We ran PBEsol+D3 on triclinic C₄H₁₅B₁₁Br₆Ge [#2] and found that its calculated smallest direct gap is 3.725 eV. When tetragonal Mg₂Ti₂Ir₂InAl [#115] (-1% isotropic strain within the (001) plane) is calculated with evGW0@r2SCAN, the calculated smallest direct gap is 1.329 eV and the median energy of the optical transitions is 2.971 eV. We ran HSE06 hybrid DFT on monoclinic ordered In₀.₆Ga₀.₄As [#5] and found that its calculated smallest direct gap is 0.689 eV. When C4H5N3O2 [P1] (+3% uniaxial strain along [100], other dimensions held) is calculated with HSE06+D3, the calculated smallest direct gap is 3.454 eV and the hole mass (harmonic mean over directions) is 1.710 m_e. When monoclinic Cd₂Ge₂Sb₃P [#5] is calculated with HISS+SOC, the calculated smallest direct gap is 0.512 eV. We ran DFT (PBEsol) on rhombohedral ordered K₀.₅Li₁.₅S [#166] and found that its calculated smallest direct gap is 3.401 eV. Experiment gives unstrained GaS (P63/mmc) a smallest direct gap of 2.92 eV (modulated reflectance at room temperature). We ran LC-ωPBE on hexagonal gallium monosulfide ([112̄0], [11̄00] shear strain component = +4.5%) and found that its calculated smallest direct gap is 7.693 eV. When tetragonal Ag₅FCl₄ [#139] (+2.4% isotropic strain within the (001) plane) is calculated with GFN1-xTB (tight binding), the calculated smallest direct gap is 2.068 eV. When triclinic ScBiSe₃ [#2] is calculated with HSE06 hybrid DFT, the calculated smallest direct gap is 2.112 eV. When SnO2 (P42/mnm) is measured, the band gap is 3.5 eV (n-type electrode). We ran vdW-DF-cx on rutile stannic oxide [#136] and found that its calculated smallest direct gap is 1.121 eV. We ran GW (G₀W₀@PBEsol) on C7H3F2N [P21/m] (at 6 GPa) and found that its calculated smallest direct gap is 5.176 eV. Experimentally, unstrained Sr2Nb2O7 (layered perovskite, Cmc21) has a band gap of 3.9 eV. When orthorhombic strontium pyroniobate (Sr₂Nb₂O₇) [#36] (-4.5% (001) biaxial strain, out-of-plane dimension fixed) is calculated with HSE06 hybrid DFT, the calculated smallest direct gap is 4.569 eV.